* Al6C3N2 in R-3m, holes: r²SCAN+SOC (remark: The undoped crystal's own electrons and holes change the coefficient by 10 μV/K or more up to 10²⁰ per cm³ at 300 K, up to 10²¹ at 600 K and up to 10²¹ at 900 K, and the second set's often at heavier doping and lower temperature too. Those values, of which some even have their sign reversed, hang on the gap, and on giving electrons and holes the same relaxation time. r2SCAN can close a real gap. HSE06 gives these bands a gap of 0.40 eV) Seebeck coefficient S at T = 900 K and doping concentration 1e+18 cm⁻³ -74 μV K⁻¹, Seebeck coefficient S at T = 900 K and doping concentration 1e+19 cm⁻³ -73 μV K⁻¹, Seebeck coefficient S at T = 900 K and doping concentration 1e+20 cm⁻³ -60 μV K⁻¹, Seebeck coefficient S at T = 900 K and doping concentration 1e+21 cm⁻³ 73 μV K⁻¹
* hexagonal ZrO in P-62m, holes: HSE06+SOC Seebeck coefficient S at T = 900 K and doping concentration 1e+18 cm⁻³ -25 μV K⁻¹, Seebeck coefficient S at T = 900 K and doping concentration 1e+19 cm⁻³ -17 μV K⁻¹, Seebeck coefficient S at T = 900 K and doping concentration 1e+20 cm⁻³ 57 μV K⁻¹, Seebeck coefficient S at T = 900 K and doping concentration 1e+21 cm⁻³ 81 μV K⁻¹
* YBO2Se in Cmc21: DFT (r2SCAN) vibrational free energy at 50 K 85 meV/atom, vibrational free energy at 100 K 82 meV/atom, vibrational free energy at 200 K 69 meV/atom, vibrational free energy at 298 K 49 meV/atom, vibrational free energy at 600 K -45 meV/atom, vibrational free energy at 1000 K -222 meV/atom
* LiNd2IrO6 in P21/c: DFT (r2SCAN) formation enthalpy -2.5 eV atom⁻¹
* Mg4MnTe4S in I-4, at 300 K: r²SCAN+rVV10 lattice thermal conductivity (κ$_l$) along [100] 7.0 W/mK, phonon thermal conductivity along b 7.0 W/mK, lattice thermal conductivity κ$_l$ in the c direction 6.4 W/mK
* tetragonal Ta$_2$Co in I4/mcm, #140: DFT (r2SCAN) superconducting energy gap 0.24 meV, relative width of the superconducting gap distribution 43 %, London penetration depth λ$_L$ 67 nm, superconducting coherence length 190 nm, phonon-enhanced Sommerfeld coefficient 8.1 mJ/(K² mol of formula units), spin-summed density of states at the Fermi energy 0.74 per eV per atom
* monoclinic Nb$_2$Te$_3$ in C2/m, #12: r²SCAN+rVV10 formation enthalpy -0.5 eV atom⁻¹
* tetragonal BaSr$_4$Fe$_5$O$_{15}$ in P4/mmm, #123: r²SCAN+U first moment of the normalized phonon density of states 276 cm^-1, first-moment Debye temperature 529 K, width of the widest forbidden frequency range between phonon bands 0 cm^-1, ZPE 51.3 meV/atom, isochoric specific heat capacity (298 K) 0.526 J g⁻¹ K⁻¹
* monoclinic PbTiO$_3$ in P2$_1$/m, #11: DFT (r2SCAN) ε$_s$ 26 [observed: PbTiO3 (P4mm): static permittivity = 200 (ceramic, approximate)]
* NH4NaPO3F·H2O in Pc: hybrid DFT (HSE06) ion-clamped dielectric constant 2.14, refraction index 1.46, birefringence Δn 0.027, electronic zero-frequency reflectivity R(0) 0.035, electronic dipole polarizability 8.50 Å³ per formula unit
* monoclinic GeIrTe in P2$_1$/c, #14, hole-type charge carriers: HSE06+SOC Seebeck coefficient S at T = 600 K and doping concentration 1e+18 cm⁻³ 631 μV K⁻¹, Seebeck coefficient S at T = 600 K and doping concentration 1e+19 cm⁻³ 434 μV K⁻¹, Seebeck coefficient S at T = 600 K and doping concentration 1e+20 cm⁻³ 245 μV K⁻¹, Seebeck coefficient S at T = 600 K and doping concentration 1e+21 cm⁻³ 102 μV K⁻¹
* orthorhombic BiNbO$_4$ in Cmc2$_1$, #36, hole-type charge carriers: HSE06+SOC Seebeck coefficient S at T = 600 K and doping concentration 1e+18 cm⁻³ 809 μV K⁻¹, Seebeck coefficient S at T = 600 K and doping concentration 1e+19 cm⁻³ 611 μV K⁻¹, Seebeck coefficient S at T = 600 K and doping concentration 1e+20 cm⁻³ 414 μV K⁻¹, Seebeck coefficient S at T = 600 K and doping concentration 1e+21 cm⁻³ 225 μV K⁻¹
* trigonal La$_3$MnGa$_5$O$_{14}$ in P321, #150, at T = 300 K: r²SCAN+U Λ$_{median}$ of heat-carrying phonons 5.3 nm, median group velocity v$_g$ of the heat carriers 2.4 km s⁻¹, median lifetime of the phonons responsible for heat conduction 2.2 ps
* LaTaS4 in I41/amd, electrons: HSE06+SOC Seebeck coefficient S at T = 600 K and doping concentration 1e+18 cm⁻³ -542 μV K⁻¹, Seebeck coefficient S at T = 600 K and doping concentration 1e+19 cm⁻³ -346 μV K⁻¹, Seebeck coefficient S at T = 600 K and doping concentration 1e+20 cm⁻³ -165 μV K⁻¹, Seebeck coefficient S at T = 600 K and doping concentration 1e+21 cm⁻³ -46 μV K⁻¹
* cubic CaPd$_3$Ti$_4$O$_{12}$ in Im$\bar{3}$, #204, n-type carriers: r²SCAN+SOC (remark: The undoped crystal's own electrons and holes change the coefficient by 10 μV/K or more up to 10¹⁸ per cm³ at 600 K and up to 10¹⁹ at 900 K, and the second set's often at heavier doping and lower temperature too. Those values hang on the gap, and on giving electrons and holes the same relaxation time. r2SCAN usually makes a gap too narrow. HSE06 gives these bands a gap of 2.12 eV) Seebeck coefficient S at T = 600 K and doping concentration 1e+18 cm⁻³ -683 μV K⁻¹, Seebeck coefficient S at T = 600 K and doping concentration 1e+19 cm⁻³ -572 μV K⁻¹, Seebeck coefficient S at T = 600 K and doping concentration 1e+20 cm⁻³ -377 μV K⁻¹, Seebeck coefficient S at T = 600 K and doping concentration 1e+21 cm⁻³ -191 μV K⁻¹
* La5YN6 in C2/m, electrons: HSE06+SOC Seebeck coefficient S at T = 300 K and doping concentration 1e+18 cm⁻³ -450 μV K⁻¹, Seebeck coefficient S at T = 300 K and doping concentration 1e+19 cm⁻³ -256 μV K⁻¹, Seebeck coefficient S at T = 300 K and doping concentration 1e+20 cm⁻³ -96 μV K⁻¹, Seebeck coefficient S at T = 300 K and doping concentration 1e+21 cm⁻³ -22 μV K⁻¹
* orthorhombic MgAlCrS$_4$ in Imma, #74, at T = 300 K: DFT (r2SCAN) Λ$_{median}$ of heat-carrying phonons 100 nm, median group velocity v$_g$ of the heat carriers 3.7 km s⁻¹, median lifetime of the phonons responsible for heat conduction 24 ps
* tetragonal MgP in P4$_2$/mnm, #136: DFT (r2SCAN) highest polar LO phonon frequency 380 cm^-1
* rhombohedral GaAlO$_2$ in R$\bar{3}$m, #166, at T = 300 K: DFT (r2SCAN) (remark: These force constants put the top of the spectrum at 736 cm⁻¹, where frozen waves give 822, so the fit is doubtful) lattice thermal conductivity κ$_L$ 38 W/mK, lattice contribution to thermal conductivity in the isotopically pure limit 38 W/mK, phonon thermal conductivity for a grain size of 100 nm 23 W/mK, lattice heat diffusivity 13 mm²/s, volumetric specific heat at constant volume 2.88 MJ/(m³ K), heat-capacity-weighted anharmonic linewidth-to-frequency ratio in percent 1.1
* In4SnS8 in R3m: hybrid DFT (HSE06) ion-clamped dielectric constant 6.23, refraction index 2.50, birefringence Δn 0.045, electronic zero-frequency reflectivity R(0) 0.183, electronic dipole polarizability 46.9 Å³ per formula unit
* cubic TiMnIrSi in F$\bar{4}$3m, #216: DFT (r2SCAN) Fröhlich α (electrons) 0.250, electron polaron binding energy 12 meV, electron polaron effective mass 0.50 m0, hole Fröhlich coupling constant 0.244, polaronic binding energy of a hole 12 meV, polaron-renormalized hole effective mass 0.51 m0
* LuBiO4 in C2/c: DFT (r2SCAN) (remark: without LO-TO splitting) top zone-centre optical mode 642 cm^-1
* rhombohedral CdS in R3m, #160: r²SCAN+rVV10 (remark: without LO-TO splitting) top zone-centre optical mode 301 cm^-1 [observed: CdS (F-43m): highest zone-centre phonon = 246 cm⁻¹ (film, 4.1 nm, 100 K, in situ resonant Raman)]
* rhombohedral Cu$_2$FeSn$_3$S$_8$ in R$\bar{3}$m, #166, at T = 300 K: DFT (r2SCAN) phonon frequency below which 50% of the heat is carried for a grain size of 100 nm 51 cm^-1, phonon frequency below which 90% of the heat is carried for a grain size of 100 nm 139 cm^-1